formula & space group & functional & remark & result & expt. \\
\hline
GaBe₂CuTe₄ & #121 & r²SCAN & - & magnetization M 0.0 Bohr magnetons per atom & - \\
Zn₃Te₂Se & #44 & r²SCAN & - & formation enthalpy -0.6 eV atom⁻¹ & - \\
orthorhombic TaNaO₃ & #62 & HSE06 (on a learned potential's structures, which DFT didn't relax again where its forces were small, with any size correction from that potential's own relaxations, and in HSE06's lattice) & here with no correction for the supercell's size & HSE06 hybrid-functional diffusion barrier of oxygen vacancies along the easiest route 0.50 eV & - \\
BiCdNa & #62 & GGA-PBEsol & - & D_calc 6.78 g/cm³; signed distance to the hull of all other phases (positive above) 11 meV per atom; DOS at EF 0.06 per eV per atom & - \\
Cd₄Au₂Ac (110) surface & #139 & r²SCAN & - & surface energy γ 0.6 J m⁻² & - \\
SnTiPb₁₈O₂₂ (101) surface & #79 & r²SCAN+rVV10 & may be polar & surface energy γ 0.7 J m⁻² & - \\
MnSr₁₅Ge₁₆O₄₈ & #8 & r²SCAN & the magnetic order is undecided & maximum local magnetic moment 4.31 μB; spontaneous magnetization 0.07 T; energy by which FM order is favored over the best competing order 0.0 meV per magnetic atom & - \\
gamma-brass (Zn₈Cu₅) & - & GGA-PBEsol & - & shear modulus μ 71 GPa; Young's modulus E 179 GPa & Zn8Cu5 (I-43m): Young's modulus = 186.8 GPa (polycrystal, film, nanoindentation) \\